Crystal & Space group & System & Method & Remark & Result & measured \\
\hline
orthorhombic Ba4Mg2PtAuSn4 & Imm2, #44 & - & r2SCAN+SOC & - & average volume per atom 33.2 A^3/atom & - \\
trigonal NaHf2N3 & P-3m1, #164 & - & DFT (LDA) & doubtful: it includes the strain energy of another functional's geometry & heat of formation -2.02 eV/atom & - \\
cubic TaNb6Zn & Pm-3, #200 & - & DFT-PBEsol & doubtful & bulk resistivity at room temperature 113.8 uOhm cm & - \\
rhombohedral Ba2Rh2Zn & R-3m, #166 & - & hybrid DFT (HSE06) & - & theoretical E_g 0.00 eV & - \\
hexagonal CoGa2Al6 & P-62m, #189 & - & DFT (LDA) & - & theoretical E_g 0.00 eV & - \\
triclinic Cu2HgBrCl2I & P1, #1 & (001) in-plane biaxial strain of +0.8% & GFN1-xTB (tight binding) & - & theoretical E_g 2.16 eV & - \\
NaSnH & P21/m & - & DFT-PBEsol & without LO-TO splitting & highest-frequency Γ mode without LO–TO splitting 1377 cm-1 & - \\
CaZn7O8 & P3m1 & +2.25% biaxial strain in the (10-10) plane, other dimensions held & hybrid DFT (HSE06) & - & theoretical E_g 2.67 eV & - \\
orthorhombic TiSi3C4 & Pmm2, #25 & (001) in-plane biaxial strain of -0.5% & MS1 & - & E_strained − E_unstrained 0.642 meV/atom; average in-plane stress (tensile positive) -1.779 GPa & - \\
orthorhombic Ir6Cd3Al2Ga & Cmmm, #65 & - & PET-OMat-S (machine-learned potential) & - & heat of formation -0.30 eV/atom & - \\
monoclinic Fe9Ge & C2/m, #12 & P = 10 GPa & DFT-PBEsol & - & average volume per atom 10.6 A^3/atom & - \\
tetragonal CaGa3Al4 & P4/mmm, #123 & - & HSE12 & - & theoretical E_g 0.00 eV & - \\
monoclinic Na4HCl2Br & P2/m, #10 & - & PET-OMAD-S+D3(BJ) (machine-learned potential) & without LO-TO splitting & highest-frequency Γ mode without LO–TO splitting 568 cm-1 & - \\
tetragonal Mg2TeSe & P-4m2, #115 & - & PET-OMAD-S (machine-learned potential) & - & average volume per atom 29.6 A^3/atom & - \\
monoclinic TaRe3 & P2/m, #10 & - & DFT-PBEsol & - & lowest zone-center optical phonon frequency (negative if imaginary) 92.50 cm-1 & - \\
trigonal AlSCl & P3m1, #156 & +0.5% uniaxial strain parallel to [1-100] & HSE06+BSE & - & E_B of the lowest-lying direct exciton 0.452 eV; lowest bright exciton energy 4.629 eV; refractive index at λ = 589 nm from the Bethe–Salpeter equation 2.080 & - \\
monoclinic MgSnO3 & C2/m, #12 & - & DFT (r2SCAN) & - & average volume per atom 11.8 A^3/atom & - \\
ReO3-type WO3 & - & +3.6% biaxial strain in (111), no Poisson relaxation & TASK & - & theoretical smallest valence-to-conduction band gap at the same k-point 2.163 eV & unstrained WO3 (P21/c): smallest direct gap 3.5 eV (direct optical gap, photoelectrochemical) \\
cubic In4SbBi3 & P-43m, #215 & - & AM05 & - & average volume per atom 38.0 A^3/atom & - \\
AgNO3 & R-3c & - & DFT (r2SCAN) & - & average volume per atom 13.1 A^3/atom & AgNO3 (Pbca): volume 12.97 Å³/atom (diffraction) \\
IrRh2Al3 & P4/mmm & - & DFT (LDA) & - & near-Fermi-level density of states (DOS, window half-width ≈ 0.2 eV) 0.273 states/eV per atom & - \\
hexagonal ZrPtZn & P-62m, #189 & - & SevenNet-0 (machine-learned potential) & - & average volume per atom 17.7 A^3/atom & - \\
monoclinic KMgAuSe2 & P2/c, #13 & - & optB88-vdW & - & heat of formation -1.00 eV/atom & - \\
Mo2TiSi3 & Amm2 & -1.5% uniaxial strain along [010] & hybrid DFT (HSE06) & - & average volume per atom 13.9 A^3/atom & - \\
hexagonal Ti6RhTe2 & P-62m, #189 & - & PET-OMat-S (machine-learned potential) & - & shear modulus (VRH average) 41.65 GPa; polycrystalline Young's modulus (Hill) 111.2 GPa; elastic constant C11 169.6 GPa; elastic constant C12 87.56 GPa; elastic constant C13 92.08 GPa; elastic constant C33 136.8 GPa & - \\
PdIn & Pm-3m & - & hybrid DFT (HSE06) & - & near-Fermi-level density of states (DOS, window half-width ≈ 0.4 eV) 0.263 states/eV per atom & - \\
trigonal HfV3C2N2 & P3m1, #156 & - & DFT (r2SCAN) & - & volumetric mass density 8.025 g/cm^3; average nearest-neighbor distance ⟨d_NN⟩ 2.119 Å; lattice constant a 2.971 Å; c-axis length 10.38 Å; mean V-site bond distance (CN = 6) 2.113 Å & - \\
tetragonal HfZr3Au2 & P4mm, #99 & - & BEEF-vdW & - & near-Fermi-level density of states (DOS, window half-width ≈ 0.2 eV) 0.529 states/eV per atom & - \\
tetragonal Na2LiOCl & P4/mmm, #123 & - & HSE12s & - & theoretical E_g 4.81 eV & - \\
rhombohedral LiCuHfBr6 & R3, #146 & - & r2SCAN+D3(BJ) & - & average volume per atom 26.8 A^3/atom & - \\
monoclinic ZrTiV2S8 & C2/m, #12 & - & OFR2 & - & theoretical E_g 0.00 eV & - \\
skippenite (Bi2Se2Te) & - & +1.5% biaxial strain in (0001), no Poisson relaxation & r2SCAN+D3(BJ) & without LO-TO splitting & highest-frequency Γ mode without LO–TO splitting 165 cm-1 & unstrained Bi2Se2Te (rhombohedral tetradymite-type, R-3m): highest zone-centre phonon 159 cm⁻¹ (300 K, polarised micro-Raman) \\